| crystal | space group | system | theory | remark | result | experiment |
|---|---|---|---|---|---|---|
| SrMoF6 | Fm-3m, No. 225 | - | HSE06 | - | net moment 0.25 μB/atom | - |
| tellurobismuthite (Bi2Te3) | - | point defect Ta_{Bi}, 1/14 substitution | HSE12s | - | computed widest gap near the Fermi level 0.399 eV; net spin moment of the cell 2 μB; largest spin moment on one atom 1.243 μB | undoped Bi2Te3 (R-3m): band gap = 0.15 eV (300 K) |
| Pd2CuAl3 | P-3m1, No. 164 | (11-20) slab, 4.3 Å thick layer | LDA | - | density of states within about 0.2 eV of the Fermi level 0.336 states/eV per atom | - |
| LiBC | P63/mmc, No. 194 | (11-20) slab, 4.1 Å thick layer | vdW-DF-cx | - | computed band gap 0.30 eV | - |
| LaCuIn | P-62m, No. 189 | - | PBEsol | - | lowest optical phonon at the zone centre (negative if imaginary) 76.98 cm⁻¹ | - |
| Sc2InAlN4 | P4/mmm, No. 123 | (110) slab, 11.1 Å thick layer | HSE06 | - | computed band gap 1.51 eV | - |
| Hf2ZrIrN | Cmcm, No. 63 | (110) slab, 6.2 Å thick layer | HSE06 | - | work function 2.94 eV | - |
| MgHg4STe4 | I-4m2 | (100) surface, 4.5 Å film | PBEsol+D3 | - | electron affinity 4.10 eV | - |
| SrLa3Ti4O12 | Pmm2, No. 25 | point defect F_{O} (site 2 of 6), 1/24 substitution | PBEsol | - | substitution energy 1.04 eV | - |
| Sc2AsTe | R-3m, No. 166 | point defect Cl_{Te}, 1/7 substitution | r²SCAN | - | density of states within about 0.4 eV of the Fermi level 0.473 states/eV per atom | - |
| YZn12 | C2/m, No. 12 | point defect Au_{Zn} (site 3 of 3), 1/24 substitution | SOGGA | - | density of states within about 0.4 eV of the Fermi level 0.239 states/eV per atom | - |
| Zr3TaN4 | R-3m, No. 166 | - | PBEsol | - | density of states within about 0.4 eV of the Fermi level 0.343 states/eV per atom | - |
| CuSiO3 | Pmma, No. 51 | point defect Ti_{Cu}, 1/6 substitution | r2SCAN+D3(BJ) | not the ground state; doubtful: the moment doesn't fit the electron count, so bands are partly filled on this k-mesh | net spin moment of the cell 4.876 μB; largest spin moment on one atom 0.701 μB | - |
| AuCu4 | Immm | (010) surface, 5.3 Å film | PBEsol | - | computed band gap 0.00 eV | - |
| MgRh2Bi4 | R-3m | (10-11) surface, 11.6 Å film | PBEsol | - | surface energy 0.75 J/m2 | - |
| Zr2PtPdGa2 | P-6m2, No. 187 | - | MACE-MPA-0 (machine-learned potential) | - | elastic constant C44 43.68 GPa; Poisson's ratio (Hill average) 0.329; longitudinal speed of sound in a polycrystal 4.489 km/s; transverse speed of sound in a polycrystal 2.268 km/s; elastic Debye temperature 292.0 K | - |
| Mo8P5 | Pm, No. 6 | neutral point defect V_{P} (site 3 of 5), 26 atoms per supercell | r²SCAN | - | mean outward shift of the defect site's first shell of neighbours -0.013 Å; largest shift of a host atom 0.134 Å | - |
| CrAl3 | I4/mmm | W substituting for Cr, 1 in 8 | r²SCAN | - | lattice constant a 3.816 Å; lattice constant c 8.087 Å; mean distance from the doped site to its 12 nearest neighbours 2.759 Å; change in volume per atom 0.241 % | - |
| IrGe2 | Fm-3m, No. 225 | - | LAK | - | density of states within about 0.4 eV of the Fermi level 0.404 states/eV per atom | - |
| Pt5AlSi | P4/mmm, No. 123 | neutral point defect V_{Pt} (12-fold site), 28 atoms per supercell | HSE06 | - | density of states within about 0.4 eV of the Fermi level 0.289 states/eV per atom | - |
| ordered Ta0.5Nb0.5Mo | P4/mmm, No. 123 | - | r2SCAN+SOC | - | volume 16.6 Å³/atom | - |
| Fe4Pt3Ni5 | Pm, No. 6 | neutral point defect V_{Ni} (site 3 of 3), 24-atom supercell, referenced to the pure elements | PET-OMat-S (machine-learned potential) | - | defect formation energy 1.64 eV | - |
| ordered Rb0.5K0.5C | Pnma, No. 62 | - | LDA | - | hole mass (harmonic mean over directions) 1.863 m_e | - |
| Cs2CeCl6 | Fm-3m, No. 225 | (111) slab, 18.3 Å thick layer | HSE06 | - | surface energy 0.04 J/m2 | - |
| Zn2InAl3O8 | P1, No. 1 | - | PBEsol | - | lattice constant a 3.148 Å; lattice constant b 5.498 Å; lattice constant c 8.676 Å | - |
| PtAgCuAl3 | Pmm2, No. 25 | neutral point defect Al_{Cu}, 24 atoms per supercell | r²SCAN | - | mean outward shift of the defect site's first shell of neighbours 0.098 Å; largest shift of a host atom 0.184 Å | - |
| Cs2PdTe2 | Pbam, No. 55 | point defect Au_{Pd}, 1/8 substitution | r²SCAN | - | lattice constant a 7.034 Å; lattice constant b 13.46 Å; lattice constant c 4.102 Å; mean distance from the doped site to its 4 nearest neighbours 2.787 Å; change in volume per atom 0.844 % | - |
| ordered Mg0.5Hg0.5S | R-3m, No. 166 | point defect Sb_{S}, 1/14 substitution | HSE06 | doubtful: it includes the strain energy of another functional's geometry | substitution energy 2.83 eV | - |
| Mo4AlS8 | I-4m2, No. 119 | - | SevenNet-l3i5 (machine-learned potential) | - | volume 18.2 Å³/atom | Mo4AlS8 (F-43m): volume = 17.65 Å³/atom (diffraction) |
| LaAl | Cmcm, No. 63 | - | r²SCAN | - | density of states within about 0.4 eV of the Fermi level 0.622 states/eV per atom | - |
| SrPdGe3 | I4mm | Cu substituting for Pd, 1 in 5 | r2SCAN+SOC | doubtful: it includes the strain energy of another functional's geometry | substitution energy 1.08 eV | - |
| CoSeS | P213 | (001) surface, 5.6 Å film | PBEsol+SOC | - | net moment 0.33 μB/atom | - |